Simulation summary

Within HSE06, Cu₂SiS₃ (Imm2, #44) is found to have a theoretical smallest direct band-gap energy Eg,dir of 1.23 eV, a mass per unit volume of 3.91 g/cc and an E_hull (compound itself excluded from the hull) of 14 meV atom⁻¹. As measured, Cu2SiS3 (Cc) has a band gap of 2.56 eV (powder). As measured, Cu2SiS3 (tetragonal) has a density of 3.63 g/cm³ (300 K, low-temperature allotrope).